Computed values

orthorhombic germanium monosulfide | r2SCAN meta-GGA (remark: doubtful: it includes the strain energy of another functional's geometry) | formation energy from the elements: -0.25 eV atom⁻¹ [expt.: formation enthalpy = -69 kJ/mol (298 K)]
Al<sub>3</sub>As<sub>2</sub>GaP<sub>2</sub> (space group #6), Si<sub>Ga</sub>, 1 out of 4 | DFT-LDA | calculated width of the largest electronic gap close to E<sub>F</sub>: 0.952 eV | calculated E<sub>gap</sub> (HOMO-LUMO): 0.000 eV
NbSi4C5 (space group Cm) | DFT (PBEsol) | density of states within about 0.4 eV of the Fermi energy: 0.223 states/eV per atom
WSSe (space group R3m), sheet, 3 layers | DFT (PBEsol) | calculated band gap: 0.16 eV [expt.: WSSe (R3m): optical gap = 1.84 eV (film, 1 layer, photoluminescence band centre)]
AlB<sub>5</sub>N<sub>6</sub> (space group #8), Se<sub>N</sub> (site 2 of 6), 1 out of 18 | DFT-LDA (remark: doubtful: it includes the strain energy of another functional's geometry) | substitution energy: 5.19 eV
ordered Ta<sub>0.5</sub>Nb<sub>0.5</sub>Se<sub>4</sub> (space group #89) | DFT (PBEsol) | density: 6.831 g cm⁻³ | mean nearest-neighbor separation: 2.559 angstrom | cell parameter a: 5.885 angstrom | lattice constant c: 6.357 angstrom | average distance from Se to its 5 nearest neighbors: 2.778 angstrom
Cd<sub>7</sub>S<sub>5</sub>Te<sub>2</sub> (space group #160), neutral Vac<sub>Cd</sub> (site 2 of 7), 42-atom cell, chemical potentials of the pure elements | r2SCAN+rVV10 (remark: doubtful: it includes the strain energy of another functional's geometry) | defect formation enthalpy ΔH<sub>f</sub>: 2.99 eV
MoTa (space group #65), (100) facet, 6.4 Å thick film | DFT (PBEsol) | density of states within about 0.2 eV of the Fermi energy: 1.773 states/eV per atom